Within rVV10, C12H12P2S2 (P-1) (at 3 GPa) is found to have a volume of 10 Å³ per atom.
Within r²SCAN, Mn5SeTe4 (I-4m2) (spins alternating (100) planes) is found to have a largest spin moment on one atom of 4.464 μB and an energy relative to the ferromagnetic start of -103.8 meV per Mn atom.
Within PBEsol+U, BNT (R3, No. 146) (+2.4% (0001) biaxial strain) is found to have a mean electron effective mass of 0.66 electron masses.
the Mo-Ru-Al compound MoRuAl (P-6m2, No. 187) was studied in PBEsol, where its bulk modulus equals 230 GPa.
platinum monoboride (R-3m, No. 166) was studied in SevenNet-l3i5 (machine-learned potential) (remark: doubtful: it includes the strain energy of another functional's geometry), where its formation energy equals -0.2 eV per atom.
dicobalt nitride (P42/mnm, No. 136) was studied in PET-OMat-S (machine-learned potential), where its volume equals 9 Å³ per atom. In experiments on Co2N (Pnnm), the volume is 9.52 Å³/atom (diffraction).
lanthanum zinc nitride (La3ZnN) (P4/mmm, No. 123) was studied in PBEsol, where its lowest optical phonon at the zone centre (negative if imaginary) equals 77.01 cm⁻¹.
MgCdY6In4 (P4/mmm) was studied in HSE12, where its volume equals 26 Å³ per atom.
HfNbCSn (P-3m1) was studied in PBEsol, where its volume equals 16 Å³ per atom.
Within OFR2, cobalt nickel boride (Co3Ni5B8) (Cm, No. 8) (remark: doubtful: it includes the strain energy of another functional's geometry) is found to have a formation energy of -0.3 eV per atom.
sodium chromium bromide (Na3CrBr6) (P-31c, No. 163) was studied in r²SCAN+rVV10 (remark: doubtful: it includes the strain energy of another functional's geometry), where its formation energy equals -1.7 eV per atom.
Ca2ScNbO6 (P4/mmm) was studied in HSE06, where its computed smallest direct gap equals 2.760 eV.